Crystal	Space group	System	Functional	Remark	Result	observed
interstitial B at the Σ3 (112)[1-10] symmetric tilt grain boundary in L12 Al3Sc	-	solute coverage of one atom per 1.64 nm²	PBEsol	not checked against measurements; the cut leaves faces that lie above the crystal's plain ones	Rice-Wang change in work of separation per solute atom, solute at its most stable site on either fracture surface (negative if embrittling) -0.33 eV	-
bare TiC(100)	-	reaction MoO2Cl2 → MoO2Cl* + Cl*, 1.21 nm² cell	RPBE//r2SCAN+rVV10	r2SCAN+rVV10 missed its lab check on barriers; the saddle may be that of another motion	ΔE‡ (from the adsorbed state) 0.79 eV; transition-state energy relative to the separated reactants -0.65 eV	-
gaseous 2-dimethylaminoethanol (Hdmae)	-	C atom (bonded to 3 H and N; one of 2 alike), free molecule	r2SCAN ΔSCF on r2SCAN+rVV10 geometries	-	C 1s CEBE (vs. vacuum, calibrated to one measured line) 291.48 eV; ΔBE(C 1s) vs. gas-phase CH4 (reference C bonded to 4 H) 0.64 eV; C 1s XPS shift due to initial-state effects, relative to C with 4 bonded H neighbors in CH4 vapor 1.24 eV; C 1s final-state shift (screening part only) vs. C bonded to 4 H in CH4(g) -0.60 eV	-
Ru(0001) (clean surface)	-	reaction Hf(NEtMe)4 → C12H31HfN4* + H* (by C-H scission; Hf(NEtMe)4 = tetrakis(ethylmethylamido)hafnium) at a full inhibitor layer of butanethiol (bound by BuSH → C4H9S* + ½ H2; 5.7 per nm²), less one molecule per cell,, 1.57 nm² supercell, gas pressure 10 Pa	transition-state theory on r2SCAN+rVV10	not checked against measurements; with estimated vibrations	Arrhenius activation energy referenced to the adsorbed state at 250 °C 1.62 eV; base-10 logarithm of the Arrhenius A factor for reaction from the adsorbed precursor state in s⁻¹ at 250 °C 9.7; log10[k(250 °C)/s⁻¹] for the adsorbed precursor state reacting -5.9; log10 of the reverse rate constant in s⁻¹ at 250 °C 7.6; log10 of the reaction probability at 250 °C -20.3	-
a-InGaZnO (In:Ga:Zn = 1:1:4)	-	Zn atom (bonded to 4 O; 3.95 Å from the defect) at an O vacancy (charge +2; the missing O was bonded to 1 In and 3 Zn; nearest metals In at 2.0 Å, Zn at 2.4 Å, Zn at 2.4 Å, Zn at 2.5 Å and Zn at 3.1 Å)	LAK on r2SCAN geometries	such values missed their lab check; a learned potential made the glass	nuclear quadrupole coupling constant C_Q of ⁶⁷Zn -24.5 MHz	-
unsupported 8-cation-layer (011) slab cleaved from ferroelectric o-ZrO2 (Pca21)	-	polar axis along c, under +1.5% biaxial strain, clean surfaces labeled by the as-cut polarization	PBEsol on r2SCAN+rVV10 geometries	not checked against measurements	ΔE_bulk of the parent crystal at the same strain vs. the strain-free m-phase (P21/c) 73.4 meV per cation	-
the reaction SiH2Cl* → SiH2* + Cl* on Si-terminated tetragonal MoSi2(112)	-	-	rev-vdW-DF2	not checked against measurements	energy change of the surface reaction, each species adsorbed on its own -0.46 eV	-
the gas-phase dissociative ionization e⁻ + SiCl2(CO) → SiCl2⁺ + CO + 2 e⁻	-	-	r2SCAN-D4//ωB97X-D3(BJ)	not checked against measurements	thermochemical onset at 0 K 9.40 eV	-
adsorbed MoO3 on Mo(321)	-	-	rev-vdW-DF2	this method missed its lab check on binding energies	harmonic free energy of adsorption at 10 Pa and 200 °C -5.97 eV; harmonic free energy of adsorption at 10 Pa and 300 °C -5.69 eV; harmonic free energy of adsorption at 10 Pa and 400 °C -5.41 eV	-
O at the coincidence interface of Ru(0001) with two sheets of graphene	-	most stable site, one solute atom per 0.82 nm², matched at 13:16 surface cells, rotated by 13.9°, graphene strained by -1% and -1%	r2SCAN+rVV10	an idealized interface, with no sites tried inside the graphene	minimum O-Ru distance from the solute 1.91 angstrom; minimum O-C distance from the solute 2.26 angstrom; Bader charge of solute O -0.93 e; Voronoi volume of the O solute 10.4 Å³	-
elementary step SiCl4* + * → SiCl3* + Cl* on Rh(111)	-	-	harmonic transition-state theory on RPBE//rev-vdW-DF2	the saddle is mainly another motion than the bond's breaking	log10(k_rev/s⁻¹) at 300 °C, per site at unit coverages -4.7; log10 of the reactive sticking coefficient at 300 °C -14.3	-
Si	-	F_i-Au_Si pair, charge 0, C1 symmetry, local vibrational mode: the only one found about its light atoms, mainly a stretch of Si-F	r²SCAN	the ground state's spin is unsure; further local modes may be missing	mode frequency (harmonic) 826 cm-1; ω_harm (64-site cell, 1 k-point) 813 cm-1; harmonic vibrational frequency with silicon-30 substituted for silicon-28 at a site 1.61 Å from the defect's fluorine atom 816 cm-1	-
beta-Si3N4 (0001) with 6.0 OH and 6.0 NH groups per nm²	-	reaction O-H* + Ru(EtCp)2 → O-Ru(EtCp)* + EtCpH (Ru(EtCp)2 = bis(ethylcyclopentadienyl)ruthenium) at a full inhibitor layer of (dimethylamino)trimethylsilane (bound by SiMe3(NMe2) + H* → SiC3H9* + C2H7N; 2.0 per nm²), less one molecule per cell,, in-plane cell area 1.50 nm²	HSE06-D3(BJ)//r2SCAN+rVV10	not checked against measurements; the slab has a lower form	final-state energy with products adsorbed, relative to reactants at infinite separation 0.26 eV; overall reaction energy, separated reactants to separated products 1.80 eV	-
cubic Ir	Fm-3m, cubic	interstitial C at the coherent twin boundary on (111)	RPBE on r2SCAN geometries	not checked against measurements	E_seg at the most favorable fault site, negative for attraction to the fault 0.126 eV; ΔE_seg (most favorable site near the fault, negative = segregation favored) 0.036 eV	-
gaseous Ru(CNMe)	-	name: (methyl isocyanide)ruthenium	ωB97M-V//ωB97X-D3(BJ)	not checked against measurements	first vertical ionization energy 6.33 eV; adiabatic ionization energy 6.10 eV; VDE (anion) 0.91 eV	-
MgNi2-type NbZn2	-	-	rev-vdW-DF2	-	volume per atom 14.9 Å^3/atom	volume 15.02 Å³/atom (diffraction)
monoclinic InGaZnO4	P2/m, monoclinic	migration of the S interstitial, with its cations ordered, path: the lowest for long-range travel along one line, charge +2	PBEsol	a rival form or path lies close; not checked against measurements	ΔV_m (> 0 if the migration barrier rises under compression) 2.4 Å³; dE_m/dε for in-plane biaxial strain, (001) plane (ε > 0 in tension) 75 meV/%; strain derivative of the migration barrier for uniaxial stress along [100] (tensile strain positive) 33 meV/%	-
pair of neutral Cr and Mn atoms in vacuum	-	energetically lowest electronic state obtained	scalar-relativistic r2SCAN	-	energy gap between the two lowest electronic configurations found at 0.2 Å 0.17 eV; energy gap between the two lowest electronic configurations found at 0.4 Å 0.45 eV; energy gap between the two lowest electronic configurations found at 0.45 Å 0.60 eV; energy gap between the two lowest electronic configurations found at 0.6 Å 0.90 eV; energy gap between the two lowest electronic configurations found at 0.7 Å 0.48 eV; energy gap between the two lowest electronic configurations found at 0.8 Å 0.41 eV	-
cubic ZnTe	F-43m, cubic	interstitial He at the intrinsic stacking fault on (111), q = 0	r²SCAN	not checked against measurements	E_seg at the most favorable fault site, negative for attraction to the fault -0.099 eV	-
MgO	Fm-3m	vacancy of O next to a vacancy of O, charge +1, spin 1/2, about D2h symmetry, nucleus: O with 6 Mg at 2.05 to 2.12 Å, 2.09 Å from the atom with the most spin, mean of 4 alike	r2SCAN on HSE06 geometries	-	¹⁷O nuclear quadrupole coupling e²Qq/h -0.41 MHz; local spin population from Voronoi analysis 0.011 electrons	-
tetragonal P4mm BaTiO3(001) ferroelectric capacitor with Pt(001) electrodes under short-circuit boundary conditions	-	9 cation planes thick, ending in TiO2, fcc Pt strained to fit the film, abrupt single-domain model, polarity named as it started, planes counted from the interface that the polarization points away from	r2SCAN+rVV10	not checked against measurements; the film lost most of its polarization as it relaxed	layer-resolved density of states at E_F for cation layer 7 0.060 per eV per cation; layer-resolved density of states at E_F for cation layer 8 0.011 per eV per cation; layer-resolved density of states at E_F for cation layer 9 0.17 per eV per cation	-
tetragonal (P42/nmc) ZrO2 with Gd on 6.25% of the cation sites and compensating vacancies on 1.56% of the O sites	-	clamped to the polar phase's (111) plane at -2% biaxial strain, in its own lowest orientation, one quasi-random Zr30Gd2O63 cell	LDA	not checked against measurements	mean high-frequency relative permittivity 5.53	-
bare a-HfO2	-	etch step HBr(g) → Br (on 1 Hf) + H (on 1 O) (HBr splitting its H-Br bond, starting over Hf and O), 1.19 nm² slab cell	r2SCAN+rVV10	one patch of a glass that a learned potential made	ZPE correction to E_ads before reaction 0.05 eV; zero-point energy correction to the reaction energy, from separated reactants to product 0.15 eV	-
Si-N bond breaking by OH⁻(aq) in SiCN modeled as a Si(NH2)3-N(CH3)SiH3 cluster	-	3 additional explicit water molecules, 1 M etchant, associative mechanism	LC-ωPBE-D3(BJ)/SMD//B3LYP-D4	this method missed its lab check; ωB97M-V's Si-N barriers are far below those from measured etch rates	largest free energy barrier at 25 °C measured from the reactants or any preceding minimum 70.7 kJ/mol; log10(k_Eyring/s⁻¹) per bond at 25 °C with 1 mol/L etchant 0.4	-